First-principles data

crystal  symmetry  functional  cell volume per atom [Å³/atom]  measured
AuNbF6  Fm-3m  DFT-PBEsol  20.7  -
ordered NiGa$_{0.5}$Al$_{0.5}$  P4/mmm  DFT (r2SCAN)  11.8  -
Sc$_{2}$S$_{3}$  P$\bar{3}$m1  DFT (LDA)  20.0  -
Ni$_{3}$B  R$\bar{3}$c  DFT (r2SCAN)  9.8  Ni3B (Pnma): volume 9.48 Å³/atom (293 K, diffraction)